Computed values

1. ordered Ba$_{0.5}$Sr$_{0.5}$RuO$_3$ (No. 44): rev-vdW-DF2 D(E) averaged from about 0.2 eV below to about 0.2 eV above E$_F$ 0.505 states/eV per atom, spin polarisation in the vicinity of the Fermi level -9.65 %, largest single-site spin moment (m$_{max}$) 1.162 Bohr magnetons
2. zinc metastannate (No. 160): SevenNet-l3i5+D3(BJ) (machine-learned potential) lowest Γ-point phonon frequency excluding acoustic modes (imaginary reported as negative) 114.2 cm⁻¹
3. ordered SnS$_{0.125}$Se$_{0.375}$Te$_{0.5}$ (No. 12): optB88-vdW E$_f$ -0.39 eV per atom
4. ordered Zn$_{0.5}$Cd$_{0.5}$Cl$_2$, sheet: vdW-DF IP 7.98 eV
5. Cd3 Hg1 Te6 Zn2 (No. 156), pressurized to 4.5 GPa: PET-MAD-S 1.6 (machine-learned potential) atomic volume 30.1 Å3/atom
6. Ge3 Si1 Sn2 (No. 44), biaxially strained by +0.5% in the (001) plane: DFT-PBEsol a-axis lattice constant 4.192 angstrom, length of lattice vector b 4.212 angstrom, c-axis length 17.78 angstrom, theoretical density 5.112 g/cm³, mean nearest-neighbour (NN) spacing 2.526 angstrom, minimum first-shell distance around Ge 2.468 angstrom
7. Ba3FeIr2O9 (P63/mmc): PBE+U E$_f$ -2.17 eV per atom
8. Pb3 Se4 Sn1 (No. 65), biaxially strained by -1.5% in the (001) plane: DFT-PBE strain energy 3.817 meV atom⁻¹, average in-plane stress (tensile positive) -1.383 GPa
9. ordered AlP$_{0.25}$Sb$_{0.5}$As$_{0.25}$ (No. 6): DFT-PBEsol compression modulus 64 GPa
10. TiO2 (Pnma): DFT (LDA) calculated minimum direct energy gap 3.227 eV [experimental value: TiO2 (anatase, I41/amd): smallest direct gap 3.5 eV]
11. bismuth tellurochloride (No. 186), -0.75% uniaxial strain parallel to [0001]: GW (G₀W₀@PBE) calculated minimum direct energy gap 1.804 eV [experimental value: unstrained BiTeCl (polar hexagonal layered, P63mc): band gap 0.7 eV (optical spectroscopy)]
12. Al1 Lu2 O6 Sc1 (No. 123): DFT-PBEsol (remark: doubtful) direction-averaged hole mass m$_h$ (harmonic mean) 0.665 m_0
13. cubic perovskite lead metastannate: DFT (LDA) atomic volume 13.2 Å3/atom [experimental value: PbSnO3 (Fd-3m): volume 15.39 Å³/atom (diffraction)]
14. GeBiSbS4 (I-4m2), at 8 GPa: DFT-PBEsol ΔV/V$_0$ -9.598 %
15. Ag7 In1 O4 (No. 12): DFT-PBE theoretical density 6.702 g/cm³, mean nearest-neighbour (NN) spacing 2.111 angstrom, a-axis lattice constant 7.194 angstrom, length of lattice vector b 6.699 angstrom, c-axis length 9.717 angstrom, conventional unit cell angle β 98.84 degrees
16. ordered Mg$_{0.2}$Zn$_{0.8}$O (No. 160): BLYP (remark: doubtful: it includes the strain energy of another functional's geometry) E$_f$ -1.89 eV per atom
17. TiNbGa2 (Pmmm), -0.75% biaxial strain in the (001) plane: DFT-PBEsol (remark: doubtful) average in-plane stress (tensile positive) -2.150 GPa
18. beta-lithium aluminum hydride: HSE06@PBE calculated minimum direct energy gap 4.879 eV
19. ordered Ta$_{0.5}$Nb$_{0.5}$MoC (No. 156), ordered P3m1 structure with 40% unlike-atom pairs: DFT (LDA) D(E) averaged from about 0.4 eV below to about 0.4 eV above E$_F$ 0.368 states/eV per atom
20. Cd3 S1 Te2 (No. 119), biaxially strained by +2% in the (100) plane, cell otherwise fixed: PET-OMAD-S (machine-learned potential) strain energy 7.648 meV atom⁻¹, average in-plane stress (tensile positive) 1.913 GPa
21. As7 Sb1 (No. 6), biaxially strained by +1.5% in the (100) plane: DFT (LDA) (remark: doubtful) D(E) averaged from about 0.2 eV below to about 0.2 eV above E$_F$ 0.107 states/eV per atom
22. ordered Ga$_{0.5}$Al$_{0.5}$As$_{0.875}$Sb$_{0.125}$ (No. 6): DFT-PBEsol a-axis lattice constant 7.015 angstrom, length of lattice vector b 4.056 angstrom, c-axis length 13.42 angstrom, theoretical density 4.562 g/cm³, mean nearest-neighbour (NN) spacing 2.463 angstrom, conventional unit cell angle β 100.1 degrees
23. Li2 O6 Ta1 V1 (No. 146): DFT-PBEsol calculated E$_{gap}$ 2.41 eV
24. molybdenum ditelluride (No. 205): DFT-PBE D(E) averaged from about 0.4 eV below to about 0.4 eV above E$_F$ 0.556 states/eV per atom, spin polarisation in the vicinity of the Fermi level -58.59 %, polycrystalline shear modulus in the Voigt-Reuss-Hill approximation 40.18 GPa, Hill Young's modulus E$_H$ 103.7 GPa, elastic constant C$_{11}$ 156.7 GPa, elastic constant C$_{12}$ 45.01 GPa